First-principles data

Formula  Symmetry  System  Theory  Result  experiment
ThOI  P4/nmm, No. 129  -  r2SCAN+rVV10  theoretical density 8.42 g/cm³; energy above the convex hull of competing phases 157 meV per atom; atomisation energy per atom 6.13 eV/atom; D(EF) 0.42 per eV per atom  -
YIn3Cl6  P21/c, No. 14  -  r2SCAN+rVV10  V/N 29 Å^3/atom  -
β-PbF2  -  -  r2SCAN+rVV10  V/N 17 Å^3/atom  volume 17.46 Å³/atom (diffraction)
LuAlO3  Imma, No. 74  -  DFT (r2SCAN)  E_form -3.6 eV/atom  -
Cs3AcCl6  P21/c, No. 14  -  DFT-PBE  magnetic moment per atom 0.0 Bohr magnetons per atom  -
Lu3CN  C2/m, No. 12  -  hybrid DFT (HSE06)  V/N 18 Å^3/atom  -
NaCrF6  R-3, No. 148  -  DFT (r2SCAN)  V/N 14 Å^3/atom  -
LiLaB2O5  C2, No. 5  -  DFT (r2SCAN)  theoretical density 4.09 g/cm³; energy above the convex hull of competing phases 47 meV per atom; atomisation energy per atom 6.51 eV/atom  -
KGdGeSe4  P21, No. 4  -  r2SCAN+rVV10  magnetic moment per atom 0.0 Bohr magnetons per atom  -
Eu9O6N2Cl2  R-3m  -  DFT-PBE  E_form -2.3 eV/atom  -
I2O5  P21/c  -  r2SCAN+rVV10  shear modulus G 21 GPa; tensile modulus 51 GPa  -
K2Zr2S5  C2/m, No. 12  -  r2SCAN+rVV10  magnetic moment per atom 0.0 Bohr magnetons per atom  -
L12 LuPd3  -  (1 1 0) surface plane  DFT (r2SCAN)  surface formation energy 1.8 J/m²  -
Mn3FeGaS6  P3m1, No. 156  -  DFT (r2SCAN)  maximum local magnetic moment 4.30 μ_B; magnetisation μ0M 0.00 T; energy gain of the FM state over the most stable alternative spin configuration -161 meV per magnetic atom  -
ThNi3Pd2  Cmmm, No. 65  -  DFT (r2SCAN)  maximum local magnetic moment 0.50 μ_B; magnetisation μ0M 0.13 T; modulus of the electron spin polarization P(EF) 42 %; energy gain of the FM state over the most stable alternative spin configuration 12 meV per magnetic atom  -
KSr2I4Br  I4/mcm, No. 140  -  hybrid DFT (HSE06)  calculated Eg 4.6 eV  -
Heusler Cu2HfAl  -  -  DFT (r2SCAN)  shear modulus G 59 GPa; tensile modulus 155 GPa  -
LiLa2MnO6  R-3  -  r2SCAN+U  magnetic moment per atom 0.2 Bohr magnetons per atom  -
SbPO3F2  P1, No. 1  -  r2SCAN+D4  E_form -2.3 eV/atom  -
ScNiZn  Pnma, No. 62  -  DFT-PBE  energy above the convex hull of competing phases 14 meV per atom  -
CsOsWO6  Imma, No. 74  -  DFT (r2SCAN)  theoretical density 7.40 g/cm³; atomisation energy per atom 5.67 eV/atom  -
La2Fe5Ni12  R-3m  -  DFT (r2SCAN)  magnetic moment per atom 1.1 Bohr magnetons per atom  -
Mn3Fe2O2F8  P-421m, No. 113  -  DFT (r2SCAN)  E_form -2.6 eV/atom  -
pyroxene-type BiGaO3  -  -  r2SCAN+rVV10  E_form -1.7 eV/atom  -